Simulation summary

* Cs2CuPdF6 (I4/mmm): r2SCAN+rVV10 largest atomic magnetic moment 1.28 μ_B, net magnetization 0.00 T
* SrTc2As2 (I4/mmm): r2SCAN largest atomic magnetic moment 0.81 μ_B, net magnetization 0.20 T, Fermi-level spin polarization magnitude 6 %, energy of the lowest non-ferromagnetic order relative to the ferromagnetic state 1.2 meV per magnetic atom
* NbLaSi (P4/nmm, No. 129): r2SCAN largest atomic magnetic moment 0.21 μ_B, net magnetization 0.10 T, Fermi-level spin polarization magnitude 41 %, energy of the lowest non-ferromagnetic order relative to the ferromagnetic state 4 meV per magnetic atom
* MnMgTe2 (Pna2_1, No. 33): r2SCAN+rVV10 largest atomic magnetic moment 4.36 μ_B, net magnetization 0.00 T, energy of the lowest non-ferromagnetic order relative to the ferromagnetic state -54 meV per magnetic atom
* KCuFeS2 (Cm): r2SCAN largest atomic magnetic moment 3.22 μ_B, net magnetization 0.00 T, energy of the lowest non-ferromagnetic order relative to the ferromagnetic state -47 meV per magnetic atom
* VMnCo2 (Fm-3m): r2SCAN largest atomic magnetic moment 3.36 μ_B, net magnetization 1.45 T, Fermi-level spin polarization magnitude 74 %, energy of the lowest non-ferromagnetic order relative to the ferromagnetic state 109.5 meV per magnetic atom
* MnRhAs (P-62m): PBE largest atomic magnetic moment 3.35 μ_B, net magnetization 0.85 T, Fermi-level spin polarization magnitude 61 %, energy of the lowest non-ferromagnetic order relative to the ferromagnetic state 54 meV per magnetic atom; vs measured: ordered moment = 3.55 μB (for Mn, roughly, at 6 K, by neutron diffraction)
* MnPO3F (P6_3mc, No. 186): r2SCAN+rVV10 largest atomic magnetic moment 4.25 μ_B, net magnetization 0.00 T, energy of the lowest non-ferromagnetic order relative to the ferromagnetic state -34 meV per magnetic atom
* UFeBa2O6 (Fm-3m, No. 225): r2SCAN+U largest atomic magnetic moment 4.01 μ_B, net magnetization 0.48 T, energy of the lowest non-ferromagnetic order relative to the ferromagnetic state 20 meV per magnetic atom
* ReVF6 (P4/m, No. 83): r2SCAN+U largest atomic magnetic moment 2.07 μ_B, net magnetization 0.00 T, energy of the lowest non-ferromagnetic order relative to the ferromagnetic state -131.4 meV per magnetic atom
* Mn2Rb3As2F13 (C2/m, No. 12): r2SCAN+U largest atomic magnetic moment 4.21 μ_B, net magnetization 0.00 T, energy of the lowest non-ferromagnetic order relative to the ferromagnetic state -20 meV per magnetic atom
* Fe3Y2Ba3O12 (P1, No. 1): r2SCAN+U largest atomic magnetic moment 3.91 μ_B, net magnetization 0.00 T, energy of the lowest non-ferromagnetic order relative to the ferromagnetic state -31 meV per magnetic atom
* PbVO3 (Pnma): r2SCAN+U largest atomic magnetic moment 0.79 μ_B, net magnetization 0.00 T, energy of the lowest non-ferromagnetic order relative to the ferromagnetic state -33 meV per magnetic atom
* RhCr2S4 (Fd-3m, No. 227): r2SCAN largest atomic magnetic moment 2.58 μ_B, net magnetization 0.33 T, Fermi-level spin polarization magnitude 43 %
* W3Fe3O8 (C2, No. 5): r2SCAN+U (remark: the magnetic order is undecided) largest atomic magnetic moment 3.47 μ_B, net magnetization 0.00 T, energy of the lowest non-ferromagnetic order relative to the ferromagnetic state -12 meV per magnetic atom
* Ni3Cu2Na5O10 (P-1, No. 2): r2SCAN+U (remark: the magnetic order is undecided) largest atomic magnetic moment 1.00 μ_B, net magnetization 0.00 T, energy of the lowest non-ferromagnetic order relative to the ferromagnetic state -1 meV per magnetic atom